DFT results

Ba2O6TiZr (Fm-3m, cubic), neutral Li interstitial, 40-atom supercell, elemental reference states by r2SCAN+SOC (remark: doubtful: it includes the strain energy of another functional's geometry) → formation energy E_f 1.20 eV
BO2SeY (Cmc21, orthorhombic), S substitutional on O (next to 2 B), 1 in every 12 substituted by mBEEF (remark: doubtful: it includes the strain energy of another functional's geometry) → substitution energy E_sub 4.22 eV
rutile-type silica, P substitutional on Si, 1 in every 8 substituted by HSE06 (remark: doubtful: a hybrid seldom loses a moment, so this one has probably kept a false state from its start) → theoretical largest energy gap near the Fermi level 4.118 eV, theoretical highest occupied to lowest unoccupied eigenvalue gap 0.000 eV, cell spin magnetic moment 0.000 μB, largest atomic spin magnetic moment 0.000 μB [measured: undoped SiO2 (P42/mnm): optical gap = 8.75 eV (single crystal, 290 K, optical absorption threshold)]
Co3PtRh, (11-20)-oriented slab, ≈8 Å thick, Rh → Ir substitution at the outermost Rh sites by HISS → mean density of states in a window of roughly ±0.2 eV centred on EF 0.199 states/eV per atom, spin polarization around the Fermi energy 24.50 %, largest atomic spin magnetic moment 2.344 μB
CMo2Ta (P63/mmc, hexagonal), (11-20)-oriented surface, d_slab = 6.0 Å by optB88-vdW (remark: doubtful: the cells may differ in a second way, such as a distortion that only some of them made, so their differences needn't come from the stated change) → workfunction 3.83 eV
CoGeRuTi (F-43m, cubic) by BEEF-vdW → mean density of states in a window of roughly ±0.4 eV centred on EF 0.552 states/eV per atom, spin polarization around the Fermi energy 62.12 %, largest atomic spin magnetic moment 0.864 μB
Na2CdSnBr6 (R3), neutral Br-on-Na antisite (site 1 of 2), 30-atom cell by HSE06 → theoretical largest energy gap near the Fermi level 2.386 eV, theoretical highest occupied to lowest unoccupied eigenvalue gap 2.386 eV
Al9Cu2Pt4 (P-1, triclinic) by OFR2 → mean density of states in a window of roughly ±0.4 eV centred on EF 0.215 states/eV per atom
TaTe2Br2 (C2/m), (010) surface, 12.5 Å film by r²SCAN → mean density of states in a window of roughly ±0.2 eV centred on EF 0.362 states/eV per atom
N4Ti4V (I4/m, tetragonal), Mo substitutional on vanadium, 1 in every 4 substituted by HSE06 → mean density of states in a window of roughly ±0.4 eV centred on EF 0.297 states/eV per atom
La6NO5 (C2/m) by PBEsol → bulk modulus K 139 GPa
IrNi5 (P-62m), (10-10) surface, 11.3 Å film by HSE06 (remark: doubtful: it includes the strain energy of another functional's geometry) → surface energy σ 1.48 J m-2
Cu3Ir (P63/mmc, hexagonal) by r2SCAN-L → mean density of states in a window of roughly ±0.4 eV centred on EF 0.884 states/eV per atom
Ge2PtRh (Pmn21, orthorhombic), (010)-oriented surface, d_slab = 11.1 Å by r2SCAN+SOC → mean density of states in a window of roughly ±0.2 eV centred on EF 0.509 states/eV per atom
tetragonal YC2 (I4/mmm), Lu substituting for Y, 1 in 8 by PBEsol → mean density of states in a window of roughly ±0.4 eV centred on EF 0.251 states/eV per atom
AlCu3La2 (P63/mmc, hexagonal) by vdW-DF2 (remark: doubtful: it includes the strain energy of another functional's geometry) → formation energy per atom -0.24 eV per atom